DFT results

cubic CuO (cupric oxide) [Fm-3m] by HSE06 → calculated electronic band gap 0.00 eV
hcp zinc by PBEsol → calculated electronic band gap 0.00 eV; vs experimental value: band gap = 0 eV (a metal, no gap)
SnO2, sheet by HSE06 → calculated electronic band gap 4.19 eV
KBe2BO3F2 [R-3c] by HSE06+D3(BJ) → calculated electronic band gap 8.05 eV; vs experimental value: KBe2BO3F2 (R32): optical gap = 9.7 eV (7 K, lowest)
GdFeCoGe2 [I-4m2] by PBEsol → calculated electronic band gap 0.00 eV
ordered GeS1.5Se0.5, atomically thin sheet by PBEsol (remark: doubtful: the gap is so narrow that the bands may be crossed or inverted) → calculated electronic band gap 0.11 eV
monoclinic ordered BeZnS0.5Te1.5 [Cm], biaxially strained by +3% in the (001) plane, cell otherwise fixed by HSE06@PBE → calculated electronic band gap 2.00 eV
zinc-blende ZnSe by PBEsol → calculated electronic band gap 1.36 eV; vs experimental value: band gap = 2.7 eV (bulk)
orthorhombic ordered Zr0.25Ti0.75O2 [Immm] by revTPSS → calculated electronic band gap 2.03 eV
monoclinic Ga2AlSb3 [Cm] by HSE06@PBE → calculated electronic band gap 0.86 eV
trigonal In2Ga4As5Sb [P3m1], ε_[11-20] = +2%, uniaxial by r2SCAN → calculated electronic band gap 0.00 eV
MoReS4, atomically thin sheet, strained -1.6% along both in-plane axes by LDA → calculated electronic band gap 0.00 eV